First-principles data

hexagonal NiScGe [P63mc, No. 186] by PBEsol+DMFT => largest persistent d-electron local moment in the paramagnet 0.096 Bohr magnetons, maximum instantaneous local moment of a d shell 1.013 Bohr magnetons, quasiparticle mass enhancement 1/Z 1.184
stannite-type SnCdCu2Te4 by HSE06 => calculated energy gap 0.66 eV
ZrGe [Cmcm], +3% biaxial strain in the (001) plane by r²SCAN => maximum distance from Zr to its first-shell neighbors 3.124 Å, εzz (z normal to the (001) plane) -2.328 %
tetragonal Al3In2As5 [I-4m2, No. 119], on the lattice of Ga2Al3As5 by PBEsol (remark: doubtful) => static relative permittivity 12.4
Hf2WPd [P4/mmm], +3% uniaxial strain along [110] by HSE06 (remark: without LO-TO splitting) => highest Γ-point phonon frequency 167 cm⁻¹
cubic PtNbHf2 [Fm-3m, No. 225] by WC => calculated energy gap 0.00 eV
monoclinic Cu10NiCo [C2/m, No. 12] by optB88-vdW => calculated energy gap 0.00 eV
In4AlAs5 [I-4m2] by HSE06 => formation energy per atom -0.40 eV/atom
trigonal Al3Pt2 [P-3m1, No. 164] by r2SCAN+rVV10 => DOS within ~0.2 eV of EF 0.164 states/eV per atom
tetragonal TiBaLi2O4 [I-42m, No. 121] by PBEsol+D3(BJ) => lowest optical-branch frequency at the BZ center (negative for an imaginary mode) 147.8 cm⁻¹, mean electronic dielectric constant ε∞ 3.845, mean long-wavelength refractive index 1.961, linear birefringence (e-ray index minus o-ray index) 0.043
TiAu3In2 [P4/mmm] by PBEsol => second-order elastic constant C13 106.1 GPa, second-order elastic constant C33 128.6 GPa, second-order elastic constant C44 8.42 GPa, maximum spin magnetic moment on a single atom 0.682 Bohr magnetons, orientationally averaged unscreened plasma frequency 5.059 eV, unscreened plasma energy in the basal plane 5.334 eV
ZnAl2HfN4 [I-42m] by RPA@r2SCAN => formation energy per atom -1.23 eV/atom
Y2Ge2O7 [C2/m] by MS1 => volume 14.1 Å³/atom [experimental value: Y2Ge2O7 (P43212): volume = 13.01 Å³/atom (295 K, diffraction)]
monoclinic LaRbKSbSe4 [P2/m, No. 10] by r2SCAN+SOC => volume 32.0 Å³/atom
cubic CdSrCs2Cl6 [Fm-3m, No. 225] by mBEEF => volume 33.5 Å³/atom
antiperovskite AlSc3C by HISS => volume 18.1 Å³/atom
trigonal Sn2GeSe3 [P3m1, No. 156], -0.8% biaxial strain in the (11-20) plane by PBEsol => calculated energy gap 0.00 eV
trigonal Al2AsSb [P3m1, No. 156] by LDA => bulk elastic modulus 64 GPa
Au5Tl [Cmmm] by LDA => volume 17.7 Å³/atom
rhombohedral In4NAs2P [R3m, No. 160] by HSE06 => formation energy per atom -0.06 eV/atom
hexagonal Pd2Hf [P6/mmm, No. 191] by r2SCAN+SOC => DOS within ~0.2 eV of EF 0.749 states/eV per atom, ⟨vF⟩ 5.425 10⁵ m/s
tetragonal TaInPb2O6 [P4/mmm, No. 123] by MACE-MPA-0 (machine-learned potential) => lowest optical-branch frequency at the BZ center (negative for an imaginary mode) -169.4 cm⁻¹
tetragonal PdLaGeO [P4/nmm, No. 129] by rev-vdW-DF2 => volume 18.1 Å³/atom
Ca3InO [Pm-3m] by r²SCAN (remark: without LO-TO splitting) => highest Γ-point phonon frequency 280 cm⁻¹